In experiments on Ga2O3 (β, C2/m), the band gap is 5.0 eV. When rhombohedral Ga2O3 (space group R3m, rhombohedral) is calculated with PBEsol+D3(BJ), the calculated band gap is 1.97 eV. As measured, BiOF (P4/nmm) has a volume of 14.57 Å³/atom (diffraction). We ran rVV10 on trigonal BiOF (space group P3m1, trigonal) and found that its volume is 17.0 Å³ per atom. When B19 VPt (space group Pmma, orthorhombic) is calculated with PBEsol+DMFT, the largest lasting moment of a d shell in the paramagnet is 0.478 μB, the largest instantaneous moment of a d shell is 1.969 μB and the mass enhancement of the quasiparticles is 1.488. We ran PET-OMat-S (machine-learned potential) on tetragonal Zn3SnS4 (space group I-42m, tetragonal) (remark: without LO-TO splitting) and found that its top optical phonon is 290 cm⁻¹. When orthorhombic Ti3VRh2Pt2 (space group Fmmm, orthorhombic) is calculated with PBEsol (remark: not the ground state; doubtful), the bulk modulus is 225 GPa. When trigonal CaBi2O6 (space group P-31m, trigonal) ((0001) biaxial strain, ε = -1%) is calculated with r2SCAN, the energy relative to the unstrained cell is 2.247 meV/atom and the mean in-plane stress, positive in tension is -2.458 GPa. We ran HSE06 on MoNbAl2 (space group P4/mmm) (on the lattice of TiNbAl2) (remark: doubtful) and found that its mean Fermi velocity is 5.409 10⁵ m/s. When tetragonal Be2CdHgTe4 (space group I-4, tetragonal) is calculated with PET-OMat-S+D3(BJ) (machine-learned potential), the shear modulus (Hill average) is 21.80 GPa, the Young's modulus (Hill average) is 57.10 GPa, the elastic constant C11 is 72.12 GPa, the elastic constant C12 is 41.44 GPa, the elastic constant C13 is 40.87 GPa and the elastic constant C33 is 61.56 GPa. We ran r2SCAN on monoclinic Na2In4ICl5 (space group C2/m, monoclinic) (remark: doubtful) and found that its mean electron mass is 0.44 electron masses. We ran r2SCAN on cubic RhIn2 (space group Fm-3m, cubic) and found that its density is 8.712 g/cm³, its mean distance to the nearest neighbour is 2.741 Å, its lattice constant a is 6.329 Å and its mean distance from the Rh site to its 8 nearest neighbours is 2.741 Å. When Li3TaTe4 (space group P-43m) is calculated with PET-OMat-S (machine-learned potential), the lowest optical phonon at the zone centre (negative if imaginary) is 31.07 cm⁻¹, the mean lattice thermal conductivity at 300 K is 0.596 W/(m K) and the mean lattice thermal conductivity at 300 K with a single isotope of each element is 0.600 W/(m K). We ran PBEsol on CdHgZn2S4 (space group I-4) (remark: doubtful) and found that its mean electronic relative permittivity is 7.156 and its long-wavelength refractive index (mean over directions) is 2.675. We ran HSE06+D3 on rhombohedral LaHBrI (space group R3m, rhombohedral) and found that its volume is 28.3 Å³ per atom. When monoclinic HgZnSeTe (space group Cc, monoclinic) is calculated with r2SCAN, the energy of formation is -0.45 eV per atom. We ran HISS on chalcopyrite CdGeP2 ((110) biaxial strain, ε = -1%) and found that its lowest optical phonon at the zone centre (negative if imaginary) is 71.67 cm⁻¹. In experiments on Cs2PtBr6 (Fm-3m), the optical gap is 1.88 eV (powder). When vacancy-ordered double perovskite Cs2PtBr6 (space group Fm-3m, cubic) is calculated with RS-DDH, the calculated band gap is 3.16 eV. When tetragonal V4CrNi (space group P4/mmm, tetragonal) is calculated with SCAN+rVV10, the density of states within about 0.2 eV of the Fermi level is 1.158 states/eV per atom. We ran DD-RSH-CAM on Y2O2Te (space group I4/mmm) (at 5 GPa) and found that its calculated smallest direct gap is 3.394 eV. In experiments on AgSbO3 (Fd-3m), the volume is 13.44 Å³/atom (298 K, diffraction). When monoclinic AgSbO3 (space group C2/m, monoclinic) is calculated with r2SCAN, the volume is 14.1 Å³ per atom. As measured, Mg0.25Zn0.75O (alloy, wurtzite, P63mc) has a band gap of 3.8 eV (film, 300 K, optical absorption). When cubic ordered Mg0.25Zn0.75O (space group P-43m, cubic) is calculated with WC, the calculated band gap is 1.37 eV. When SiGeCl4 (space group Pmn21) (+1% biaxial strain in the (100) plane) is calculated with HSE06+D3, the lattice constant a is 4.079 Å, the lattice constant b is 6.862 Å, the lattice constant c is 13.28 Å, the density is 2.167 g/cm³, the mean distance to the nearest neighbour is 2.090 Å and the shortest distance from Ge to its first shell of neighbours is 2.145 Å. We ran PBEsol on LuScTiCo3 (space group C2/m) and found that its mean distance from Sc to its 14 nearest neighbours is 2.870 Å and its mean distance from Lu to its 14 nearest neighbours is 2.877 Å. When orthorhombic YLaSi2 (space group Pmc2_1, orthorhombic) is calculated with LDA (VWN), the density of states within about 0.2 eV of the Fermi level is 0.700 states/eV per atom. When orthorhombic La2CuZnSi2 (space group Amm2, orthorhombic) is calculated with HSE06, the density of states within about 0.4 eV of the Fermi level is 0.534 states/eV per atom. We ran PBEsol on tetragonal Ta2W2Re (space group I4mm, tetragonal) (remark: without LO-TO splitting) and found that its top optical phonon is 212 cm⁻¹. We ran PBEsol+SOC on LiRh2NiC (space group P4/mmm) (on the lattice of MgRh2NiC) and found that its net moment is 0.00 μB per atom. We ran r2SCAN on InAl2NAs2 (space group Cm) (remark: without LO-TO splitting) and found that its top optical phonon is 642 cm⁻¹. We ran rVV10 on InSiTe3 (space group P-31m) (+0.8% biaxial strain in the (0001) plane) and found that its energy relative to the unstrained cell is 1.054 meV/atom and its mean in-plane stress, positive in tension is 0.648 GPa. When Al2Si2S5O (space group Cm) is calculated with HSE06, the calculated band gap is 2.89 eV. We ran r2SCAN on NbTaW2Si2 (space group Fmm2) (on the lattice of HfTaW2Si2) and found that its lowest optical phonon at the zone centre (negative if imaginary) is 90.49 cm⁻¹. When monoclinic Zn3PI3 (space group Pm, monoclinic) is calculated with r2SCAN+D4, the lowest optical phonon at the zone centre (negative if imaginary) is 39.04 cm⁻¹, the mean electronic relative permittivity is 5.443 and the long-wavelength refractive index (mean over directions) is 2.333. When hexagonal YAlGe (space group P-6m2, hexagonal) is calculated with GAM (remark: doubtful: it relaxed to a cell whose proportions differ from the given one's by over 8%), the density of states within about 0.2 eV of the Fermi level is 0.419 states/eV per atom, the mean Fermi velocity is 6.653 10⁵ m/s, the Drude plasma energy (mean over directions) is 5.451 eV, the Drude plasma energy (in the basal plane) is 4.538 eV, the Drude plasma energy (along c) is 6.925 eV and the resistivity times mean free path, ρλ (mean over directions) is 12.51 10⁻¹⁶ Ω m².